DFT results

[LAK] tausonite (strontium titanium oxide): mean electron mass = 0.65 m_e; vs expt.: electron mass 1.5 mₑ (a cyclotron mass, at a low temperature, by quantum oscillations, on electron-doped single crystals)
[PBE+D3(BJ)] W₂MoS₆ (tungsten molybdenum sulfide) [#8], +2.4% (001) biaxial strain, out-of-plane dimension fixed: hole mass (harmonic mean over directions) = 0.686 m_e, energy relative to the unstrained cell = 9.178 meV/atom, mean in-plane stress, positive in tension = 3.489 GPa
[PET-OMat-S (machine-learned potential)] Y₂GaP₃ (yttrium gallium phosphide) [#187]: lowest optical phonon at the zone centre (negative if imaginary) = -41.27 cm⁻¹
[DFT-PBEsol] WGeSi [#107], -3% (001) biaxial strain: strain normal to the (001) plane = 1.552 %
[DFT (LDA)] ZrTiSn₂Te₈ (zirconium titanium tin telluride) [#10], +0.8% (100) biaxial strain: density of states within about 0.4 eV of the Fermi level = 0.582 states/eV per atom, energy relative to the unstrained cell = 0.730 meV/atom, mean in-plane stress, positive in tension = 0.459 GPa
[DFT-PBEsol] SnGe₂S₂O₄ [#1]: volume = 17.6 Å³/atom
[mBJ] InAg₇O₄ (indium silver oxide) [#166]: calculated band gap = 0.87 eV
[DFT-PBEsol] wurtzite magnesium telluride [#186], -1.2% (0001) biaxial strain: energy relative to the unstrained cell = 1.812 meV/atom, mean in-plane stress, positive in tension = -0.722 GPa
[r2SCAN+D3(BJ)] bromine trifluoride [#36], +2% strain applied along the [001] axis: density = 3.766 g/cm³, longest distance from Br to its first shell of neighbours = 1.804 Å
[PET-MAD-S 1.6+D3(BJ) (machine-learned potential)] InTaS₂Se₂ [#6], +0.5% (100) biaxial strain (remark: without LO-TO splitting): top optical phonon = 333 cm-1
[DFT (LDA)] MgGa₂As₂ (magnesium gallium arsenide) [#166]: volume = 20.5 Å³/atom
[DFT (r2SCAN)] CdPbSSe [Pmm2], on the lattice of CdHgSSe: calculated smallest direct gap = 1.446 eV
[DFT-PBEsol] nickel monosilicide [#59], -0.75% strain applied along the [100] axis: lowest optical phonon at the zone centre (negative if imaginary) = 177.1 cm⁻¹
[DFT-PBEsol] D022-TiGa₃ [#139], +0.8% (100) biaxial strain (remark: doubtful): mean in-plane stress, positive in tension = 1.591 GPa
[DFT (r2SCAN)] 4H diamond (carbon) [#194]: shear modulus (Hill average) = 552.0 GPa, Young's modulus (Hill average) = 1177 GPa, elastic constant C11 = 1225 GPa, elastic constant C12 = 95.54 GPa, elastic constant C13 = 32.13 GPa; vs expt.: C (diamond, Fd-3m): shear modulus 535 GPa (Voigt-Reuss-Hill average), Young's modulus 1200 GPa (approximate value)
[PET-MAD-S 1.6 (machine-learned potential)] Nb₃TaO₈ (niobium tantalum oxide) [#21]: volume = 11.9 Å³/atom
[MACE-MPA-0 (machine-learned potential)] aluminium niobate [#115], under 8 GPa pressure: volume = 9.8 Å³/atom
[PBE+D3] antimony sulfobromide [#62], +2% (010) biaxial strain, out-of-plane dimension fixed: hole mass (harmonic mean over directions) = 0.770 m_e
[PET-OMat-S (machine-learned potential)] Si5C3 [P-43m], +1.5% biaxial strain in the (001) plane (remark: without LO-TO splitting): top optical phonon = 671 cm-1
[DFT-PBE] Cr₂F₃Cl₃, free-standing 2D crystal, uniaxially strained in-plane by +2.4%, normal to a shortest lattice vector (remark: doubtful): ionization energy = 6.31 eV
[r2SCAN+rVV10] monoclinic indium monoselenide [#12]: lowest optical phonon at the zone centre (negative if imaginary) = 61.11 cm⁻¹
[PET-OMat-S (machine-learned potential)] dicalcium ruthenate [#64], -1% (001) biaxial strain: volume = 12.6 Å³/atom; vs expt.: unstrained Ca2RuO4 (Pbca): volume 12.69 Å³/atom (diffraction)
[PET-OMat-S (machine-learned potential)] Mn2PtNi5 [Pmmm]: shear modulus (Hill average) = 92.06 GPa, Young's modulus (Hill average) = 234.9 GPa, Poisson's ratio (Hill average) = 0.276, longitudinal speed of sound in a polycrystal = 5.343 km/s, transverse speed of sound in a polycrystal = 2.974 km/s, elastic Debye temperature = 431.4 K
[CHGNet 0.3.0 (machine-learned potential)] Ti₄CN₃ [#65], +2% (001) biaxial strain: energy relative to the unstrained cell = 8.233 meV/atom, mean in-plane stress, positive in tension = 6.783 GPa
[PBE+U] BaCoInF₇ (barium cobalt indium fluoride) [#15]: volume = 14.8 Å³/atom
[MACE-MPA-0+D3(BJ) (machine-learned potential)] In2Ga2AsP3 [R3m]: energy of formation = -0.24 eV/atom
[PBEsol+U] Li₂MnF₅ (lithium manganese fluoride) [#15], +1% strain applied along the [010] axis (remark: not the ground state): largest spin moment on one atom = 3.695 μB
[DFT-PBE] Ni-Ag-Cu-Sn compound Ni₄AgCuSn₂ [#123]: density of states within about 0.2 eV of the Fermi level = 0.597 states/eV per atom
[DFT (r2SCAN)] TiNbC (titanium niobium carbide) [#156]: density of states within about 0.2 eV of the Fermi level = 0.959 states/eV per atom, mean Fermi velocity = 2.662 10⁵ m/s
[PW91] zinc germanium nitride [#160], -0.8% (0001) biaxial strain: energy relative to the unstrained cell = 1.650 meV/atom, mean in-plane stress, positive in tension = -2.758 GPa
[HSE06@PBE] CsRbClI [#160], same cell size and shape as CsKClI: calculated band gap = 4.85 eV
[DFT (LDA)] Ta₆GeSi [#200], -2% (001) biaxial strain: density of states within about 0.2 eV of the Fermi level = 1.003 states/eV per atom